First-principles data

formula & space group & case & functional & remark & result & measured \\
\hline
Nb-Au-Al compound NbAuAl & I4mm & (110) slab, 8.4 Å thick & r²SCAN+SOC & - & electron work function 4.3 eV & - \\
La-Pd-Ni compound LaPdNi4 & Cmmm & neutral vacant Ni site (Va_Ni) (11-fold site), 36-site supercell & r2SCAN & - & D(E) averaged from about 0.4 eV below to about 0.4 eV above EF 0.893 states/eV per atom; DOS spin polarization near EF -56.84 %; total magnetic moment per cell 9.754 μB; maximum atom-resolved spin moment 0.567 μB & - \\
tin platinum sulfide SnPt3S8 & P2/m & - & HSE06+D3 & - & lattice parameter a 5.524 Å; unit-cell parameter b 3.557 Å; unit-cell edge length c 12.27 Å; crystallographic density Dx 6.614 g/cm^3; ⟨dNN⟩ 2.384 Å; ∠(a, c) of the conventional cell 90.31 degrees & - \\
cobalt palladium silicide Co2PdSi2 & P4/mbm & Ge-for-Si substitution (Ge_Si), 1 of 12 replaced & HSE06 & doubtful: it includes the strain energy of another functional's geometry & substitution energy 0.9 eV & - \\
Mg-Mn-Au compound MgMnAu14 & P4/mmm & neutral O interstitial defect (O_i), 32-site supercell & PBEsol & - & D(E) averaged from about 0.4 eV below to about 0.4 eV above EF 0.324 states/eV per atom; DOS spin polarization near EF -12.42 % & - \\
Ca-Au-Ag-Al compound Ca2Au4AgAl3 & C222 & Hg-for-Al substitution (Hg_Al) (5-fold site), 1 of 9 replaced & r2SCAN & - & substitution energy 0.8 eV & - \\
Bi3Te2S & P-3m1 & Ru-for-Bi substitution (Ru_Bi) (next to 3 S), 1 of 18 replaced & rVV10 & - & calculated energy gap between occupied and unoccupied states 0.000 eV & - \\
In3AlN2As2 & Cm & Ge-for-In substitution (Ge_In) (next to 1 N), 1 of 12 replaced & r2SCAN & - & lattice parameter a 14.21 Å; unit-cell parameter b 3.711 Å; unit-cell edge length c 6.640 Å; mean dopant–nearest-neighbour distance 1.906 Å; volume change per atom -1.042 % & - \\
Cd2Zn4S3Te3 & P3m1 & Sb-for-Cd substitution (Sb_Cd) (next to 3 S and 1 Te), 1 of 8 replaced & r²SCAN0 & - & calculated maximum gap around the Fermi energy 1.717 eV; calculated energy gap between occupied and unoccupied states 1.717 eV; total magnetic moment per cell 1 μB; maximum atom-resolved spin moment 0.365 μB & - \\
chalcopyrite CuGaS2 & - & Pt-for-Ga substitution (Pt_Ga), 1 of 8 replaced & HSE06 & doubtful: the run may have ended in a false, metastable or unconverged electronic or spin state & calculated maximum gap around the Fermi energy 1.093 eV; calculated energy gap between occupied and unoccupied states 0.000 eV; total magnetic moment per cell 1 μB; maximum atom-resolved spin moment 0.402 μB & undoped CuGaS2 (chalcopyrite, I-42d): band gap = 2.4 eV \\
calcium iridium platinum silicide CaIrPtSi2 & Cmme & Ag-for-Ir substitution (Ag_Ir), 1 of 6 replaced & r²SCAN+SOC & doubtful: it includes the strain energy of another functional's geometry & substitution energy 2.1 eV & - \\
EuCuOSe & P4/nmm & (100) surface, 5.9 Å film & HSE06 & - & D(E) averaged from about 0.2 eV below to about 0.2 eV above EF 0.302 states/eV per atom; DOS spin polarization near EF 70.69 %; maximum atom-resolved spin moment 6.128 μB & - \\
Li2ZnSiS4 & C2 & - & HSE06 & - & median of the energy distribution of optical transitions 7.913 eV & - \\
PbCdBr2I2 & C2/m & two-dimensional crystal, 3 layers thick & HSE06+D3(BJ) & doubtful & direction-averaged hole mass mh (harmonic mean) 0.700 m₀ & - \\
nickel boride Ni5B3 & Fmmm & - & BEEF-vdW & - & D(E) averaged from about 0.4 eV below to about 0.4 eV above EF 0.492 states/eV per atom & - \\
Ag2ZnAsS4 & I-4 & - & r²SCAN+D3(BJ)-ATM & - & D(E) averaged from about 0.4 eV below to about 0.4 eV above EF 0.302 states/eV per atom & - \\
GaAl5P3As3 & Pm & neutral vacant As site (Va_As) (site 1 of 3), 24-site supercell & PBEsol & doubtful & calculated maximum gap around the Fermi energy 0.414 eV & - \\
MgSc2Fe & P4/mmm & (110) surface, 11.0 Å film & HSE06 & - & D(E) averaged from about 0.2 eV below to about 0.2 eV above EF 0.517 states/eV per atom & - \\
titanium indium gallium oxide Ti6InGaO2 & Amm2 & - & r2SCAN & - & crystallographic density Dx 5.888 g/cm^3; ⟨dNN⟩ 2.223 Å; lattice parameter a 8.548 Å; unit-cell parameter b 3.076 Å; unit-cell edge length c 10.80 Å; average distance from Ga to its 8 nearest neighbors 2.707 Å & - \\
lanthanum tantalum nitride LaTa2N4 & Cmcm & neutral vacant Ta site (Va_Ta), 42-atom supercell, referenced to the pure elements & HSE06 & doubtful: it includes the strain energy of another functional's geometry & formation enthalpy 4.7 eV & - \\
CoPtNi3Al3 & P4mm & neutral Ni-on-Co antisite, 32-atom cell & PBEsol & - & D(E) averaged from about 0.4 eV below to about 0.4 eV above EF 0.721 states/eV per atom & - \\
Sr2CdPAs & Cmc21 & - & PET-MAD-S 1.6+D3(BJ) (machine-learned potential) & without LO-TO splitting & top zone-centre optical mode 261 cm^-1 & - \\
(11-20)-oriented CaZnPH surface & R-3m & 6.0 Å thick & r2SCAN & - & ionization energy 4.3 eV & - \\
niobium platinum silicide NbPtSi & Pnma & (001) slab, 7.4 Å thick & PBEsol & - & E_surf 2.5 J/m² & - \\
V4InC2Sb & P-6m2 & Zr substituting for V (site 2 of 2), 1 in 16 & PBEsol & - & D(E) averaged from about 0.4 eV below to about 0.4 eV above EF 0.751 states/eV per atom & - \\
Eu-Ca-Sn-Pb compound EuCa2SnPb3 & C2/c & - & r2SCAN & - & volume per atom 33 Å^3/atom & - \\
indium gallium antimonide InGa7Sb8 & Pmm2 & neutral vacant Sb site (Va_Sb) (site 6 of 6), 32-atom supercell, referenced to the pure elements & HSE06 & doubtful: it includes the strain energy of another functional's geometry & formation enthalpy 3.3 eV & - \\
hafnium zirconium carbide Hf2Zr2C3 & P-1 & neutral Zr-on-Hf antisite (Zr_Hf), 28-atom supercell, referenced to the pure elements & PBEsol & - & formation enthalpy 0.1 eV & - \\
titanium aluminum nitride Ti4AlN3 & P63/mmc & - & SCAN & - & E_f -1.7 eV per atom & - \\
SiBiTe3 & - & neutral vacant Si site (Va_Si) in a sheet, 30-site supercell & LDA & doubtful: the moment doesn't fit the electron count, so bands are partly filled on this k-mesh & total magnetic moment per cell 0.932 μB; maximum atom-resolved spin moment 0.069 μB & - \\
Hf2ZrC2N & P-3m1 & (11-20) surface, 8.1 Å film & PBEsol & - & E_surf 3.5 J/m² & - \\
iron aluminum boride Fe3Al2B2 & Cmmm & (100) slab, 7.2 Å thick & HSE12 & doubtful: it includes the strain energy of another functional's geometry & E_surf 2.1 J/m² & - \\